## ClNU (P4/nmm), uniaxially strained by +2% along [001]
optB86b-vdW+U+SOC results
max. atomic spin moment ms: 1.498 μB
maximum absolute m_orb over all atomic sites: 1.510 μB

## F3KMn (I4/mcm)
DFT-LDA results
remark: not the ground state
max. atomic spin moment ms: 4.426 μB
magnetocrystalline anisotropy energy E_MCA (positive favors an easy axis): -0.001 meV atom⁻¹
MAE per unit volume (positive for easy-axis anisotropy): -0.016 MJ/m³
mL (most magnetic element): 0.004 μB
experiment: F3KMn (Pnma): ordered moment 4.8 μB (for Mn, give or take 0.2, at 10 K, by neutron diffraction, on a powder)